Calculated properties

| Compound | Space group | experiment | Functional | Result |
|---|---|---|---|---|
| tetragonal ZrAl3 | - | formation enthalpy -206.4 kJ/mol (D023 tetragonal (tI16), 298 K, solution calorimetry in liquid Al) | DFT (PBEsol) | enthalpy of formation -0.50 eV/atom |
| Na2O2 | P-62m, No. 189 | volume 12.40 Å³/atom (diffraction) | DFT (PBEsol) | average volume per atom 12.3 Å³ per atom |
| Pb2O3 | P21/c | formation enthalpy -491.7 kJ/mol (298 K) | r2SCAN, corrected for spin-orbit coupling | enthalpy of formation -0.99 eV/atom |
| zircon-type YbVO4 | - | volume 12.87 Å³/atom (diffraction) | DFT (PBEsol) | average volume per atom 12.8 Å³ per atom |